K4LiCuAsP [Cm, monoclinic] by r2SCAN -> conduction-band effective mass 0.29 mₑ
MnCo2Al2Ga2 [F222, orthorhombic] by PET-OMat-S (machine-learned potential) -> mean atomic volume 13.4 A^3/atom
MgPd2Ga [Fm-3m] by MS1 -> E_form -0.77 eV/atom
stannite Cu2HgSnSe4 by PBEsol -> mean atomic volume 24.3 A^3/atom; vs observed: volume 24.25 Å³/atom (diffraction)
SrYMg4Pt2 [Amm2, orthorhombic] by LDA -> electronic density of states near the Fermi level (within about 0.2 eV) 0.586 states/eV per atom
ordered TiRhAs0.75P0.25 [Pm, monoclinic] by r2SCAN -> mean radius of the first coordination shell around the titanium site 2.876 Å
Ni2CuAl3 [P3m1] by HSE06 -> calculated bandgap 0.00 eV
Ba2AlSnP [P21/m, monoclinic] by PBE0 -> calculated bandgap 1.16 eV
Sr2GeO2S2 [C2/m, monoclinic] by PBEsol+D3 -> mean atomic volume 18.0 A^3/atom
Mn3SnN [Cmcm, orthorhombic] by PBEsol -> mass density 8.179 g/cm3, mean nearest-neighbour distance 2.064 Å, unit-cell edge length a 2.980 Å, b 10.51 Å, c-axis lattice parameter 7.717 Å, Mn-site bond length averaged over the 2 nearest neighbours 1.935 Å
CrPSe3 [C2/m, monoclinic] by r2SCAN -> electronic density of states near the Fermi level (within about 0.2 eV) 0.390 states/eV per atom, spin polarisation of the electronic states near the Fermi level 4.66 %, largest atomic spin magnetic moment 3.033 Bohr magnetons
SrGe2Te3 [P-3m1, trigonal] by r2SCAN -> bulk modulus K 45 GPa
RbYIn2I6 [R3, rhombohedral] by r²SCAN-L -> calculated bandgap 2.73 eV
tetragonal SrHfO3, uniaxial strain ε = +0.75% along [110] by LDA (remark: doubtful) -> harmonic mean of the directional hole effective masses 2.463 mₑ
Y8FeSb3Te4 [R-3m, rhombohedral] by MACE-MPA-0 (machine-learned potential) -> modulus of rigidity (Hill average) 31.05 GPa, Hill-averaged Young's modulus 78.37 GPa, C11 95.59 GPa, C12 31.76 GPa, C13 38.91 GPa, C33 83.72 GPa
Li5NBr2 [Immm] by B3LYP -> calculated minimum direct energy gap 3.983 eV
La4ZnAg2Ga [R-3m, rhombohedral], R-3m site ordering, fraction of unlike pairs = 100% by PBEsol -> mean atomic volume 26.0 A^3/atom
C30H36Br2N2O4 [P-1, triclinic], under an applied pressure of 1 GPa by optB88-vdW -> calculated bandgap 1.51 eV
wolframite-type MgMoO4 by r2SCAN -> absorption edge at α = 10 μm⁻¹ 3.311 eV, reflectance at 589 nm 18.65 %, index of refraction n for 589 nm light 2.520, extinction coefficient at 589 nm 0.000, index of refraction n for 193 nm light 1.601, extinction coefficient at 193 nm 0.802; vs observed: MgMoO4 (C2/m): refractive index 1.82 (powder, at 589 nm, least principal value, grain immersion in white light)
YLu2TaO7 [Cmcm], +2.25% biaxial strain in the (001) plane by HSE06 -> unit-cell edge length a 7.519 Å, b 10.61 Å, c-axis lattice parameter 7.320 Å, mass density 8.324 g/cm3, mean nearest-neighbour distance 2.093 Å, min. Y–1NN distance 2.295 Å
TiOsFeAl [F-43m, cubic], +1.2% (001) biaxial strain by r2SCAN -> magnetic moment 0.24 μB/atom
1T-SiTe2 [P-3m1], -2.4% uniaxial strain along [1-100] by HISS -> calculated bandgap 0.00 eV
Ti7Mn2 [C2/m, monoclinic] by PET-OMat-S (machine-learned potential) -> mean atomic volume 15.5 A^3/atom
Ta5VPt2 [P-4m2, tetragonal], opposite spins on successive (100) layers by PBEsol -> magnetic moment 0.00 μB/atom